Computed values

Crystal, Space group, System, Functional, Remark, Result, observed
ZnCuS2, P3m1, -, SevenNet-l3i5 (machine-learned potential), -, lowest zone-centre optic mode frequency (negative when imaginary) 64.25 1/cm, -
YbRbSe2, P6_3/mmc, -, mTASK, 4f levels left out, theoretical energy gap 3.78 eV, -
C2HgN2O2, Cmce, -, HSE06+D3(BJ), -, theoretical energy gap 4.98 eV, optical gap = 4.4 eV (optical measurement)
Ga2Al2N3As, P3m1, uniaxial strain ε = -3.6% along [0001], r2SCAN meta-GGA, -, density of electronic states g(E) within roughly 0.2 eV on either side of the Fermi level 0.065 states/eV per atom; strain energy 12.91 meV per atom; uniaxial tensile stress (negative in compression) -8.527 GPa, -
CBrAs, R3m, -1% (0001) biaxial strain, r2SCANh, -, theoretical minimum direct energy gap 3.984 eV, -
C7H7Cl2CuN7, P-1, -, r2SCAN+D3(BJ), -, cell volume per atom 11.8 A^3/atom, "volume = 12.40 Å³/atom (173 K, diffraction)"
Bi4HgZnRb4Cs4, C2/m, under 1.5 GPa, r2SCAN+D3(BJ), -, cell volume per atom 47.3 A^3/atom, -
IrMnHfGe, F-43m, -, DFT (PBEsol), -, ν_VRH 0.344; polycrystalline longitudinal sound velocity 4.784 km/s; aggregate shear-wave velocity VS 2.330 km/s; Debye temperature from elastic wave velocities 320.4 K, -
beta′-MoO3, P21/c, -, PET-MAD-S 1.6 (machine-learned potential), -, cell volume per atom 13.4 A^3/atom, volume = 13.18 Å³/atom (diffraction)
AlNb3N2, P6_3/mmc, -, DFT-LDA, doubtful: it includes the strain energy of another functional's geometry, ΔHf -1.07 eV/atom, -
SnNS3, R-3, -, rev-vdW-DF2, doubtful: it relaxed to a cell whose proportions differ from the given one's by over 8%, ΔHf 0.12 eV/atom, -
In7Cd, Fm-3m, -, LAK, doubtful, density of electronic states g(E) within roughly 0.2 eV on either side of the Fermi level 0.329 states/eV per atom, -
Co10MoNb, R-3, -, r2SCAN meta-GGA, doubtful: it includes the strain energy of another functional's geometry, ΔHf 0.13 eV/atom, -
ZnSn2SSe2, Cmc2_1, using the Cd2ZnSSe2 cell parameters, HSE06 hybrid DFT, -, theoretical energy gap 0.00 eV, -
Ga4Ni4Ru3FeMn4, P-43m, -, HSE06 hybrid DFT, -, density of electronic states g(E) within roughly 0.4 eV on either side of the Fermi level 0.204 states/eV per atom; spin polarization around the Fermi energy 44.81 %; largest atomic spin magnetic moment 4.079 μB, -
C14H16Cl2N2O6, P-1, under 8 GPa, HSE06+D3(BJ), doubtful, hole effective mass (harmonic mean over directions) 3.974 m₀, -
Hg2SiTe4, Aem2, -, PET-MAD-S 1.6 (machine-learned potential), -, cell volume per atom 33.1 A^3/atom, -
Cu4Y2Sb5, I4/mmm, -, r2SCAN meta-GGA, -, cell volume per atom 21.6 A^3/atom, -
RuAl2, Fddd, -, PET-OMat-S (machine-learned potential), -, cell volume per atom 14.1 A^3/atom, -
Sn3ZrS7Te, P3m1, uniaxial strain ε = +1.6% along [1-100], HSE06 hybrid DFT, -, theoretical energy gap 0.00 eV, -
Sr2Y2O5, P4/mmm, -, DD-RSH-CAM, -, strong optical absorption onset E_onset at 10 μm⁻¹ 6.567 eV; reflectivity R(λ = 589 nm) 8.602 %; refractive index at 589 nm 1.830; optical extinction coefficient at a wavelength of 589 nm 0.000; refractive index at 193 nm 2.315; optical extinction coefficient at a wavelength of 193 nm 0.104, -
WIrO4, I4_1md, uniaxial strain ε = +1.6% along [100], DFT (PBEsol), -, density of electronic states g(E) within roughly 0.4 eV on either side of the Fermi level 0.531 states/eV per atom; strain energy 2.047 meV per atom; uniaxial tensile stress (negative in compression) 3.389 GPa, -
NiRb3O2, P4_2/mnm, uniaxial strain ε = +2.25% along [110], r2SCAN meta-GGA, -, total magnetic moment per atom 0.17 μB per atom, -
Cr3Ni, Cmmm, -, r2SCAN meta-GGA, -, ΔHf 0.26 eV/atom, -
Ni3Ba2Sb2O2, I4/mmm, -, DFT (PBEsol), doubtful, largest atomic spin magnetic moment 0.566 μB, -
Ni3Pd3Fe2, Pm, "under biaxial strain of +1.5% in the (001) plane, other dimensions fixed", LAK, -, total magnetic moment per atom 1.18 μB per atom, -
CuPN2, I-42d, uniaxial strain ε = -1.6% along [001], WC, doubtful, hole effective mass (harmonic mean over directions) 2.064 m₀, -
BaBiS3, Pm-3m, -, HSE06 hybrid DFT, -, ΔHf -0.86 eV/atom, -
Pd4MgSr2Sb3, P-4m2, +1.2% (100) biaxial strain, r2SCAN meta-GGA, -, lattice constant c 10.95 angstrom; density 7.107 g/cm3; mean NN distance 2.825 angstrom; min. Pd–1NN distance 2.649 angstrom; longest Pd–neighbour distance in the first coordination sphere 2.711 angstrom; εzz (z normal to the (100) plane) -0.951 %, -
Cd5OTe4, I-4m2, under 2 GPa, r2SCAN0, -, theoretical energy gap 2.25 eV, -
Sc3Sb2Te, C2/c, -, MACE-MPA-0 (machine-learned potential), -, Hill-averaged shear modulus GH 40.01 GPa; E_VRH 99.08 GPa; highest phonon frequency at q = 0 for the cell used in the calculation 198.4 1/cm; total energy with respect to the Immm-ordered phase -0.155 meV per atom; ν_VRH 0.238; polycrystalline longitudinal sound velocity 4.620 km/s, -
MgSnPbTe3, Imm2, +1% (100) biaxial strain, DFT (PBEsol), -, strain energy 1.600 meV per atom; half-trace of the in-plane stress tensor (compression negative) 0.842 GPa, -